HfAl in P6̄m2 by LAK => volume 20.0 Å³ per atom
ScTaO₄ in P4̄m2 by LDA (VWN) (remark: doubtful) => mean electron effective mass 0.66 electron masses
Mo₃SnS₅Se₃ in P3m1, -2% uniaxial deformation along [112̄0] by PBE+D3(BJ) => energy relative to the unstrained cell 4.524 meV/atom, uniaxial stress, positive in tension -3.724 GPa
CdI₂, sheet, both in-plane lattice constants changed by +3% by PBEsol+D3 => electron affinity 3.67 eV
TaNbN2 in Imm2, +3% uniaxial strain along [001] by MACE-MPA-0 (machine-learned potential) => volume 11.1 Å³ per atom
Pt₃Zn₃In₂ in Pmm2 by DFT (PBEsol) => volume 16.1 Å³ per atom
Bi2Te in P-3m1, -0.75% biaxial strain in the (0001) plane by DFT (PBE) (remark: doubtful) => density of states within about 0.4 eV of the Fermi level 0.511 states/eV per atom
Hf5NbC3N3 in P3m1, +0.5% biaxial strain in the (0001) plane by DFT (PBE) => density of states within about 0.4 eV of the Fermi level 0.258 states/eV per atom, energy relative to the unstrained cell 0.884 meV/atom, mean in-plane stress, positive in tension 2.580 GPa
HfO2 in Pca21, at 9 GPa by PET-OMat-S (machine-learned potential) => volume 10.8 Å³ per atom [experiment: HfO2 (P21/c) at ambient pressure: volume = 11.53 Å³/atom (diffraction)]
ordered W₀.₂₅Mo₀.₇₅Se₂ in Pm by r2SCAN+D3(BJ) => density of states within about 0.4 eV of the Fermi level 0.240 states/eV per atom
PdPtNi₂ in R3̄m by WC => density of states within about 0.2 eV of the Fermi level 1.567 states/eV per atom, mean Fermi velocity 2.847 10⁵ m/s, spin polarisation near the Fermi level -72.51 %, largest spin moment on one atom 0.817 μB
ordered GaP₀.₄As₀.₆ in Cm, +4.5% uniaxial deformation along [100] by PET-MAD-S 1.6+D3(BJ) (machine-learned potential) => volume 22.0 Å³ per atom
MnAl₂Te₄ in Fmm2, (001) in-plane biaxial strain of -2.4% by DFT (PBEsol) => lattice constant a 8.113 Å, lattice constant b 8.138 Å, lattice constant c 12.48 Å, density 4.991 g/cm³, mean distance to the nearest neighbour 2.629 Å, shortest distance from Te to its first shell of neighbours 2.623 Å
2H-SiC in P6₃mc, wurtzite starting geometry by PET-OMAD-S (machine-learned potential) => energy relative to the R3m structure 3.95 meV/atom
YPtIn in P-62m by r2SCAN meta-GGA => formation energy -1.14 eV per atom
Ru2GeSi in P4/mmm, +2% biaxial strain in the (110) plane by DFT (PBE) => volume 13.7 Å³ per atom